## CsHg2AlS4 [C2221]
r²SCAN results
density: 5.43 g/cc
energy above the convex hull of competing phases: 75 meV/atom
E_coh: 2.94 eV per atom

## Rb2NaMoCl6 [P-6m2]
r²SCAN results
ΔEf: -1.82 eV per atom

## LiNpO3 [Cmcm]
r²SCAN results
G-modulus: 67 GPa
Young's modulus: 174 GPa

## NaCaBi [F-43m]
r2SCAN+rVV10 results
volume per atom: 34.3 A^3/atom

## Cr3Ir4O14 [P4_2/mnm]
r2SCAN+U results
remark: the magnetic order is undecided
net spin moment: 0.08 μ_B/atom

## Sm4Ni4O11 [P-1]
r2SCAN+U results
remark: 4f levels left out
theoretical bandgap: 0.13 eV

## LiCuFe2Se4 [Pc]
r2SCAN+rVV10 results
ΔEf: -0.54 eV per atom

## GdAlSi [P-6m2]
r²SCAN results
density: 5.75 g/cc
energy above the convex hull of competing phases: 14 meV/atom
E_coh: 4.74 eV per atom
density of states at the Fermi level: 0.17 per eV per atom

## Cs2LiMoCl6 [P-3m1]
r2SCAN+U+rVV10 results
volume per atom: 27.1 A^3/atom

## BaCdSi [I4_1md]
r²SCAN results
ΔEf: -0.38 eV per atom

## Eu2NBr [P-3m1]
r²SCAN results
density: 7.39 g/cc
energy above the convex hull of competing phases: 17 meV/atom
E_coh: 4.22 eV per atom
density of states at the Fermi level: 0.49 per eV per atom

## cubic EuHfO3
PBE results
site magnetic moment (max.): 6.85 μ_B
Js: 1.15 T
ferromagnetic stabilization energy relative to the lowest competing magnetic order: 3 meV per magnetic atom

## CaZn2As2 [P-3m1]
r2SCAN+rVV10 results
volume per atom: 20.5 A^3/atom
experiment: volume = 21.03 Å³/atom (diffraction)

## monoclinic BiVO4
PBE results
theoretical minimum vertical gap between the valence and conduction bands: 1.15 eV

## BaMn2Bi2 [I4/mmm]
r2SCAN+rVV10 results
site magnetic moment (max.): 4.25 μ_B
Js: 0.00 T
ferromagnetic stabilization energy relative to the lowest competing magnetic order: -260 meV per magnetic atom
experiment: ordered moment = 3.83 μB (ThCr2Si2-type, single crystal, for Mn, 4 K, single-crystal neutron diffraction)

## PH3S [R3m]
r2SCAN+D4 results
density: 1.48 g/cc
energy above the convex hull of competing phases: 16 meV/atom